Calculated properties

When YTeH (#187) (uniaxial strain ε = -2.4% along [0001]) is calculated with MS-PBEl, the volume is 19.4 Å³ per atom. We ran DFT (PBEsol) on Li2MgCdP2 (P-4m2) and found that its volume is 18.0 Å³ per atom. We ran hybrid DFT (HSE06) on Ba₂HfS₂Se₂ (#139) (+2.4% isotropic strain within the (001) plane) and found that its volume is 29.8 Å³ per atom. We ran PET-MAD-S 1.6 (machine-learned potential) on Ti₃Pt₄ (#139) (uniaxial strain ε = +0.8% along [100]) and found that its volume is 16.0 Å³ per atom. We ran DFT (PBEsol) on Zn₄LaCd (#123) and found that its volume is 18.6 Å³ per atom. When Ti₂Pt₂GeSi (#115) (+1.2% isotropic strain within the (001) plane) is calculated with DFT (PBEsol), the volume is 17.1 Å³ per atom. We ran WC on RbCdPO₄ (#82) and found that its volume is 18.9 Å³ per atom. We ran DFT-LDA on wurtzite manganese telluride (remark: not the ground state) and found that its volume is 29.9 Å³ per atom. In experiments on MnTe (P63/mmc), the volume is 25.20 Å³/atom (diffraction). We ran DFT (PBEsol) on Na2LaYSe4 (P2/m) and found that its volume is 26.3 Å³ per atom. We ran vdW-DF2 on copper germanium selenide (Cu₂GeSe₃) (#157) and found that its volume is 25.3 Å³ per atom. In the lab, Cu2GeSe3 (Cc) shows a volume of 21.48 Å³/atom (293 K, diffraction). When BiGeTe₂ (#166) is calculated with vdW-DF, the volume is 33.5 Å³ per atom. We ran r²SCAN+SOC on Pt3Si (I4/mcm) and found that its volume is 14.7 Å³ per atom. When ScBiS₂ (#15) (uniaxial strain ε = -0.8% along [010]) is calculated with DFT (r2SCAN), the volume is 24.7 Å³ per atom. We ran SOGGA on CdMg₃S₃Se (#160) and found that its volume is 23.8 Å³ per atom. When Cd5ZnS4Te2 (P3m1) is calculated with PET-OMat-S (machine-learned potential), the volume is 28.3 Å³ per atom. We ran PET-MAD-S 1.6 (machine-learned potential) on Nb₂TiC₃ (#71) and found that its volume is 10.9 Å³ per atom. When InGaB₂N₄ (#121) (pressurized to 3 GPa) is calculated with PET-OMAD-S (machine-learned potential), the volume is 9.0 Å³ per atom. We ran DFT (PBEsol) on CdZn₃Hg₂S₅Se (#8) (+1.2% isotropic strain within the (001) plane) and found that its volume is 22.8 Å³ per atom. We ran DFT (r2SCAN) on Ti5WIn2 (I4/mmm) and found that its volume is 17.7 Å³ per atom. We ran DFT (r2SCAN) on CdHgZn₂TeSe₃ (#8) and found that its volume is 27.2 Å³ per atom. We ran hybrid DFT (HSE06) on Ba₂IrZnO₆ (#225) (+2% isotropic strain within the (001) plane) (remark: not the ground state) and found that its volume is 13.5 Å³ per atom. When Cs₂PbMnBr₆ (#164) is calculated with PET-OMat-S (machine-learned potential), the volume is 39.9 Å³ per atom. When Hf₃Rh₆Zn₂Ga (#71) (pressurized to 5 GPa) is calculated with hybrid DFT (HSE06), the volume is 14.8 Å³ per atom. We ran MACE-MPA-0 (machine-learned potential) on Hf₅Sc₃In (#42) and found that its volume is 22.5 Å³ per atom. We ran rVV10 on Hf₂TiSe₄Te₂ (#156) and found that its volume is 26.6 Å³ per atom. We ran HSEsol on Ti₂NbRh₃ (#123) and found that its volume is 14.5 Å³ per atom. When w-aluminum nitride (-0.75% isotropic strain within the (11-20) plane) is calculated with DFT (PBEsol), the volume is 10.4 Å³ per atom. When unstrained AlN (P63mc) is measured, the volume is 10.43 Å³/atom (diffraction). When MnGaSi (#139) is calculated with DFT (PBEsol), the volume is 13.2 Å³ per atom. When HfMoGe (Pnma) (+1% biaxial strain in the (010) plane) is calculated with SOGGA, the volume is 16.8 Å³ per atom. When LaNi₃Cu₂ (#191) is calculated with SG4, the volume is 14.2 Å³ per atom. When NbNi₅ (#216) (pressurized to 4 GPa) is calculated with OFR2, the volume is 11.3 Å³ per atom. We ran HISS on PZT 50/50 (Pb₂ZrTiO₆) (#8) (-1.5% isotropic strain within the (010) plane) and found that its volume is 13.3 Å³ per atom.